## K3Ag2AuCl6 in C2/m
GGA-PBEsol results
atomic volume: 37.1 Å3/atom

## orthorhombic RuGe2 in Pnnm
GGA-PBEsol results
atomic volume: 16.3 Å3/atom

## orthorhombic BaAu2SnSe4 in I222
PET-OMat-S (machine-learned potential) results
atomic volume: 30.6 Å3/atom

## bct indium
GGA-PBEsol results
atomic volume: 25.5 Å3/atom
experiment: volume 26.14 Å³/atom (diffraction)

## monoclinic CuGaW2O8 in C2/c
GGA-PBEsol results
atomic volume: 10.6 Å3/atom

## rhombohedral Ca2ScTaO6 in R-3
r2SCAN+D3(BJ)-ATM results
atomic volume: 12.3 Å3/atom

## orthorhombic TiMo5 in Cmmm
WC results
atomic volume: 15.4 Å3/atom

## monoclinic Nb5Rh in P2/m
SevenNet-l3i5 (machine-learned potential) results
atomic volume: 17.7 Å3/atom

## cubic CaCu4In in F-43m, uniaxially strained by -0.75% along [001]
HSE results
atomic volume: 16.1 Å3/atom

## K2PdS2 in Cmc21
AM05 results
atomic volume: 24.8 Å3/atom

## Ru2GeGa in P4/mmm
r²SCAN results
atomic volume: 13.5 Å3/atom

## orthorhombic InTiZnGa in Pmmm
AM05 results
atomic volume: 16.4 Å3/atom